Computed values

Zr-Sn compound Zr3Sn (Fm-3m), +4.5% uniaxial strain along [111] by SevenNet-0 (machine-learned potential) => volume per atom 22.5 Å3/atom [measured: unstrained Zr3Sn (Pm-3n): volume 22.31 Å³/atom (diffraction)]
LiLaZrTiO6 (P2/m) by PBE => ρ_calc 4.995 g/cm³, average nearest-neighbour interatomic distance 2.098 Å, a 5.456 Å, b-axis length 4.080 Å, c-axis lattice parameter 5.689 Å, conventional unit-cell parameter β 90.87 deg
BiSbTe3 (R3m), +4.5% shear strain between [11-20] and [1-100] by LDA => ΔE vs. the undeformed cell 6.544 meV per atom, shear component of the stress tensor 1.457 GPa
tantala (Pbam) by PBEsol => calculated minimum direct band gap 3.036 eV [measured: Ta2O5 (Amm2): band gap 4.0 eV (powder, diffuse reflectance)]
Pb2TiMnO6 (P4/mmm) by SevenNet-l3i5 (machine-learned potential) => isotropic shear modulus μ (Hill approximation) 78.41 GPa, aggregate Young's modulus Y (VRH) 201.2 GPa, elastic stiffness c11 235.5 GPa, elastic stiffness c12 107.7 GPa, elastic stiffness c13 104.7 GPa, elastic stiffness c33 291.0 GPa
Cu3Rh (R-3m) by MACE-MPA-0 (machine-learned potential) => bulk modulus 152 GPa
CdPTe3 (C2/m), -4.5% biaxial strain in the (001) plane by PBE+D3(BJ) => a 6.669 Å, b-axis length 11.56 Å, c-axis lattice parameter 7.556 Å, ρ_calc 6.250 g/cm³, average nearest-neighbour interatomic distance 2.515 Å, minimum first-shell distance around Cd 2.953 Å
8H-silicon carbide (P6_3mc), +1% uniaxial strain along [1-100] by PBE => calculated band gap E_g 1.72 eV [measured: unstrained SiC (8H, P63mc): band gap 2.86 eV (indirect, exciton gap)]
Co-Ag-Cu compound CoAgCu2 (P6/mmm) by PBE => electronic density of states near the Fermi level (within about 0.4 eV) 0.810 states/eV per atom, spin polarisation of the electronic states near the Fermi level -63.29 %, largest local spin magnetic moment μ_spin 1.705 Bohr magnetons
GeSnSe4, free-standing 2D crystal, +0.8% biaxial strain in its plane by LDA => frequency of the lowest Γ-point optical mode (negative values denote imaginary frequencies) 64.24 1/cm
K2ClBr (R-3m), +1% biaxial strain in the (0001) plane, other dimensions held by r²SCAN+D3(BJ) => ΔE vs. the undeformed cell 0.593 meV per atom, average of the two in-plane principal stresses (tension taken as positive) 0.400 GPa
strontium nickel vanadium oxide (Sr3NiV2O9) (P-3m1) by PBE+U => calculated k-mesh bandgap (can be wider than the actual bandgap, values under 0.1 eV given as 0) 1.47 eV